## (001) Sr₈N₄O surface (space group F4̄3m), 16.2 Å film
PBEsol results
computed VBM–CBM gap: 0.0 eV

## Hf4GaAsN2 (space group P-6m2)
HSE06 results
computed VBM–CBM gap: 0.0 eV

## Ca₂HgI₄ (space group R3̄m), freestanding sheet, 1 layer
HISS+SOC results
computed VBM–CBM gap: 4.2 eV

## (001) Al₂O₃ surface (space group P2₁/c), 7.5 Å film
HSE12s results
computed VBM–CBM gap: 4.5 eV
experimental value: bulk Al2O3 (R-3c): band gap = 8.8 eV

## TaCrAlC (space group P-6m2), (11-20) surface, 7.4 Å film
PBEsol results
remark: doubtful
computed VBM–CBM gap: 0.0 eV

## SrPd2Si2 (space group I4/mmm), (100) surface, 6.4 Å film
HSE06 results
computed VBM–CBM gap: 0.0 eV

## (101̄0) Ca₂Pd₆As₃ surface (space group P6̄2m), 18.9 Å film
HSE06 results
computed VBM–CBM gap: 0.0 eV

## (010) Pb₄SSeTe₂ surface (space group C2/m), 8.8 Å film
HSE06 results
computed VBM–CBM gap: 1.6 eV

## LiMgPdSn (space group F-43m), (110) surface, 9.1 Å film
r2SCAN+rVV10 results
computed VBM–CBM gap: 0.0 eV

## (110) TaNi₄Al₅ surface (space group P4/mmm), 6.0 Å film
HSE12s results
computed VBM–CBM gap: 0.0 eV

## (100) IrF₄ surface (space group Fdd2), 14.0 Å film
r2SCAN results
computed VBM–CBM gap: 0.3 eV

## Pb₄Cd₃Te₂SSe₄ (space group Cm)
PBEsol results
remark: doubtful: the gap is so narrow that the bands may be crossed or inverted
computed VBM–CBM gap: 0.1 eV

## BaCaCdAs₂ (space group Cmc2₁)
GW (G₀W₀@PBEsol) results
computed VBM–CBM gap: 1.2 eV

## Ta3W2Mo (space group Cmmm)
HSE06 results
computed VBM–CBM gap: 0.0 eV

## Sr₂HfSe₄ (space group P2₁/m)
BEEF-vdW results
computed VBM–CBM gap: 2.3 eV

## (001) Ag₂CuIn₄ surface (space group C2/m), 10.5 Å film
HSE03 results
computed VBM–CBM gap: 0.0 eV

## ordered Sn₀.₂₅Si₀.₇₅O₂ (space group P4̄m2)
r2SCAN results
computed VBM–CBM gap: 4.3 eV

## Li2CdSiTe2Se2 (space group C2)
HSE06 results
computed VBM–CBM gap: 2.4 eV

## ordered Si₀.₅Ge₀.₅ (space group P6̄m2)
HSE06@PBE results
computed VBM–CBM gap: 0.9 eV
experimental value: Si0.5Ge0.5 (alloy, amorphous): optical gap = 1.43 eV (film, hydrogenated a-Si,Ge:H, about 50 at.% Ge, magnetron sputtered, Tauc plot)

## β-Co₂P₂O₇
HSE06 results
computed VBM–CBM gap: 4.5 eV

## AuInSb (space group P3m1)
PBEsol results
computed VBM–CBM gap: 0.0 eV

## (010) FeAuSb₄ surface (space group P2₁/c), 9.6 Å film
HSE06 results
computed VBM–CBM gap: 0.0 eV

## CsVN₂ (space group Fd3̄m)
HSE06 results
computed VBM–CBM gap: 1.3 eV

## CdIn₂SnAs₃P (space group Cm)
HSE06 results
computed VBM–CBM gap: 0.5 eV

## NbSn₃S₈ (space group C2/m), freestanding sheet, 2 layers
HSE06+D3(BJ) results
computed VBM–CBM gap: 0.0 eV

## (001) Ti₅Ru₆Al surface (space group Immm), 19.3 Å film
HSE12s results
computed VBM–CBM gap: 0.0 eV

## ZnCd4SeSTe3 (space group Cm)
HSE06 results
computed VBM–CBM gap: 1.2 eV

## (010) CsZnInP₂ surface (space group C2/m), 8.3 Å film
PBEsol results
computed VBM–CBM gap: 0.7 eV

## ordered Sn₀.₆Si₀.₄ (space group R3m)
HSE06 results
computed VBM–CBM gap: 0.2 eV

## (001) TaPt₂ surface (space group I4/mmm), 12.6 Å film
LDA results
computed VBM–CBM gap: 0.0 eV

## Au₃InSb₂ (space group I4/mmm)
PBEsol results
computed VBM–CBM gap: 0.0 eV

## Mg3Ga (space group P-6m2), (11-20) surface, 7.9 Å film
HISS results
computed VBM–CBM gap: 0.0 eV